Calculated properties

crystal, space group, system, theory, remark, result, lab value
tetragonal zinc selenide (ZnSe), #136, -, PET-MAD-S 1.6 (machine-learned potential), -, average volume per atom 23.9 Å^3/atom, ZnSe (F-43m): volume = 22.55 Å³/atom (diffraction)
cubic perovskite BaMoO3, #221, "Cs-on-Ba substitution, 1 in every 8 substituted", DFT (PBEsol), -, electronic DOS in a window of about ±0.4 eV centered on the Fermi energy 0.357 states/eV per atom, -
triclinic Ta3Nb3AsP5, #1, "neutral vacancy on the Ta sublattice (next to 4 As and 2 P), 48-atom supercell, referenced to the pure elements", DFT (PBEsol), -, E_f 3.62 eV, -
Bi3SbS6, -, "(110) film, thickness t ≈ 8 Å (ordered-cell indices)", DFT (PBEsol), -, IP 5.16 eV, -
rhombohedral ordered Ba0.5Sr0.125Ca0.375Te, #166, -, HSE06 hybrid DFT, -, calculated VBM–CBM gap 2.24 eV, -
orthorhombic ordered YCdAl0.25Ga0.75, #44, -, r2SCAN meta-GGA, -, calculated VBM–CBM gap 0.00 eV, -
tetragonal TaRhAl2, #123, "(1 1 0) facet, 16.5-Å-thick slab", r2SCAN meta-GGA, -, vacuum work function 4.50 eV, -
Bi2Te3-type In2Te3, R-3m, -, optB88-vdW, -, electronic DOS in a window of about ±0.4 eV centered on the Fermi energy 0.364 states/eV per atom, -
monoclinic B4NP2As, #8, -, HSE06 hybrid DFT, -, electronic DOS in a window of about ±0.4 eV centered on the Fermi energy 0.025 states/eV per atom, -
post-perovskite calcium iridate, -, "(1 1 0) facet, 6.0-Å-thick slab", HSE06 hybrid DFT, doubtful, IP 5.57 eV, -
ScCo4Sb2, P42/mnm, "(100) surface, 10.9 Å film", HSEsol, -, calculated VBM–CBM gap 0.00 eV, -
triclinic ordered In0.375Ga0.625Se0.5S0.5, #1, "As-on-S substitution (site 2 of 4), 1 in every 8 substituted", PBE0, doubtful, cell spin magnetic moment 0.500 μ_B; maximum atom-resolved spin moment 0.144 μ_B, -
La2Ag4InGa3, P-4m2, "neutral La vacancy, 30-atom cell", r2SCAN meta-GGA, -, electronic DOS in a window of about ±0.4 eV centered on the Fermi energy 0.530 states/eV per atom, -
Cu2Al2SeTe3, Cm, -, PBEsol+D3(BJ), doubtful: it includes the strain energy of another functional's geometry, E_form -0.23 eV atom⁻¹, -
tetragonal LaCu2O4, #88, "neutral vacancy on the Cu sublattice, 28-atom supercell, referenced to the pure elements", r²SCAN+D4, doubtful: it includes the strain energy of another functional's geometry, E_f 3.22 eV, -
Al2GeS, I-42d, "(110) surface, 3.9 Å film", DFT-LDA, -, calculated lowest direct band-gap energy E_dir 1.536 eV, -
tetragonal zircon bismuth vanadate, -, "Ga-on-vanadium substitution, 1 in every 6 substituted", r2SCAN meta-GGA, -, "a-axis lattice constant 7.224 Å; cell length c 6.506 Å; ⟨d_NN⟩ (dopant site, 4-fold coordination) 1.857 Å; atomic volume change ΔΩ/Ω_0 -1.543 %", -
Zr3V2C5, R-3m, "Ti substituting for Zr (site 2 of 2), 1 in 12", HSE06 hybrid DFT, "doubtful: the cells may differ in a second way, such as a distortion that only some of them made, so their differences needn't come from the stated change", electronic DOS in a window of about ±0.4 eV centered on the Fermi energy 0.156 states/eV per atom, -
monoclinic InSb3S6, #11, -, PET-OMAD-S+D3(BJ) (machine-learned potential), -, E_form -0.42 eV atom⁻¹, -
rhombohedral RhPt4, #166, -, DFT (PBEsol), -, average volume per atom 14.7 Å^3/atom, -
hexagonal Nb4AlC3, #194, "Co-on-Al substitution, x_Co = 25%", r2SCAN meta-GGA, -, electronic DOS in a window of about ±0.4 eV centered on the Fermi energy 0.372 states/eV per atom; spin polarization P close to the Fermi level -5.31 %; cell spin magnetic moment 1.324 μ_B; maximum atom-resolved spin moment 1.600 μ_B, -
CuMnBiSe3, P21/m, "(010) surface, 7.8 Å film", r²SCAN+rVV10, not the ground state, net spin moment 0.83 μB per atom, -
BaCu2Si, P63/mmc, -, SG4, -, electronic DOS in a window of about ±0.2 eV centered on the Fermi energy 0.401 states/eV per atom, -
tetragonal strontium orthostannate (Sr2SnO4), #138, "Mn-on-Sn substitution, 1 in every 4 substituted", r2SCAN meta-GGA, doubtful, cell spin magnetic moment 3 μ_B; maximum atom-resolved spin moment 2.641 μ_B, -
tetragonal SrPdZnSn2, #129, -, DFT (PBEsol), -, electronic DOS in a window of about ±0.2 eV centered on the Fermi energy 0.401 states/eV per atom, -
tetragonal Ba2BiNbO6, #87, "Ti-on-Nb substitution, 1 in every 4 substituted", DFT (PBEsol), -, ΔE_sub 0.66 eV, -
rhombohedral PtAu8Ag6, #148, "neutral Pt on the Au site (next to 5 Ag, 7 Au and 1 Pt), 30-atom supercell, referenced to the pure elements", r²SCAN+SOC, doubtful: it includes the strain energy of another functional's geometry, E_f 0.21 eV, -
hexagonal YHfPt4Ga2, #187, "(11-20) facet, 8.6-Å-thick slab", r2SCAN meta-GGA, -, mean NN distance 2.623 Å; distance between the top and bottom atomic planes of the slab 6.534 Å; min. internuclear distance 2.543 Å, -
tetragonal copper zinc silicon selenide (Cu2ZnSiSe4), #121, "In-on-Zn substitution, 1 in every 4 substituted", HSE06 hybrid DFT, doubtful, cell spin magnetic moment 0.500 μ_B; maximum atom-resolved spin moment 0.158 μ_B, -
MgBeCd2Te4, Cm, -, HSE06 hybrid DFT, -, calculated VBM–CBM gap 2.22 eV, -
orthorhombic Mg8Pd2Sn3, #65, -, OFR2, -, electronic DOS in a window of about ±0.4 eV centered on the Fermi energy 0.327 states/eV per atom, -
Sc4TiMnNi6, P-3m1, -, MACE-MPA-0 (machine-learned potential), -, average volume per atom 14.5 Å^3/atom, -